Computed values

[PBEsol+D3] ordered Ga0.75Al0.25N (Pm), 10 GPa: calculated lowest direct bandgap = 2.820 eV [experiment: Ga0.75Al0.25N (alloy, P63mc): band gap = 3.95 eV (film, 106 nm, 300 K, spectroscopic ellipsometry)]
[TASK] ZnAl2O4 (Fd-3m), on the lattice of ZnGa2O4: calculated lowest direct bandgap = 4.945 eV
[PBE+D3(BJ)] gallium arsenide: calculated lowest direct bandgap = 0.421 eV [experiment: band gap = 1.42 eV (zincblende, 297 K, earlier measurement quoted from literature)]
[r2SCAN] Ba3HfTi2O9 (Pmm2), biaxial ε∥ = -0.8%, (001) plane: calculated lowest direct bandgap = 3.014 eV
[HSE06@PBE] rhombohedral perovskite cesium germanium trichloride, [1-100] axis strained uniaxially by -0.75%: calculated lowest direct bandgap = 2.755 eV
[r2SCAN] ordered Mg0.25Cd0.375Hg0.375S (P222), lattice fixed to that of Mg2Cd3Hg3Se8: calculated lowest direct bandgap = 0.993 eV
[r2SCAN+rVV10] rhombohedral antimony(III) telluride: calculated lowest direct bandgap = 0.255 eV
[PBE] Cs3NbO8 (I-42m): calculated lowest direct bandgap = 3.008 eV
[HSE06] ordered Ga0.5Al0.5N (P3m1), [11-20] axis strained uniaxially by -1%: calculated lowest direct bandgap = 4.203 eV
[r2SCAN] LaYAl2O6 (R32), biaxial ε∥ = -2.4%, (0001) plane: calculated lowest direct bandgap = 5.066 eV
[HSE06] Si2P2O (Cmc21), +2% biaxial strain in the (001) plane: calculated lowest direct bandgap = 2.701 eV
[PBEsol] InAl7P8 (R3m): calculated lowest direct bandgap = 1.958 eV
[PBEsol] In2O3 (P-421c): calculated lowest direct bandgap = 0.886 eV [experiment: In2O3 (Ia-3): band gap = 2.6 eV]
[HSE06@PBE] Na2KS3 (Amm2): calculated lowest direct bandgap = 2.731 eV
[PBEsol+D3(BJ)] B3Sb2As (Imm2), -1.5% biaxial strain in the (001) plane: calculated lowest direct bandgap = 1.224 eV
[LDA (VWN)] ZrSn2S3Se3 (P3m1) (remark: doubtful: the gap is so narrow that the bands may be crossed or inverted): calculated lowest direct bandgap = 0.709 eV
[PBE+D3(BJ)] CdSnO2 (Imma): calculated lowest direct bandgap = 1.002 eV
[HSE06@PBE] BiSb3S6, freestanding sheet: calculated lowest direct bandgap = 1.480 eV
[PBE] ordered Sn0.125Si0.875C (P3m1), [11-20] axis strained uniaxially by -3%: calculated lowest direct bandgap = 1.953 eV
[PBE+D3(BJ)] ordered Ge1.5Si1.5N4 (R-3m), [0001] axis strained uniaxially by -1.2%: calculated lowest direct bandgap = 2.866 eV
[PBE] SnSe2, sheet: calculated lowest direct bandgap = 1.117 eV
[HSE06] ordered Cd0.5Zn0.5Te (R3m): calculated lowest direct bandgap = 1.454 eV
[PBEsol] ordered BaHf0.5Zr0.5O3 (P4/mmm), lattice fixed to that of Sr2HfZrO6: calculated lowest direct bandgap = 3.508 eV
[LAK] GeSi3 (P3m1): calculated lowest direct bandgap = 1.418 eV
[HSE06] carbon dioxide (P6222): calculated lowest direct bandgap = 8.679 eV
[HSE03] HfPtS4, freestanding sheet, +1.5% equibiaxial in-plane strain: calculated lowest direct bandgap = 1.978 eV
[r2SCAN] ordered Si0.5Ge0.5 (P3m1): calculated lowest direct bandgap = 0.826 eV
[SCAN] AlBN2 (P3m1): calculated lowest direct bandgap = 5.577 eV
[PW91] potassium hexachlorostannate (Fm-3m), [110] axis strained uniaxially by +1.2%: calculated lowest direct bandgap = 2.448 eV
[HSE06] CZTSe (I-42m), biaxial ε∥ = +4.5%, (001) plane: calculated lowest direct bandgap = 0.180 eV [experiment: unstrained Cu2ZnSnSe4 (I-4): band gap = 1.0 eV]
[SCAN] ordered Ba0.5Sr0.5Hf0.5Ti0.5O3 (F-43m): calculated lowest direct bandgap = 2.934 eV
[WC] CuTaS3 (Pnma), (001) biaxial strain, ε∥ = +1.5%, ε⊥ = 0: calculated lowest direct bandgap = 0.557 eV [experiment: unstrained CuTaS3 (Pnma): band gap = 1.24 eV (photoluminescence)]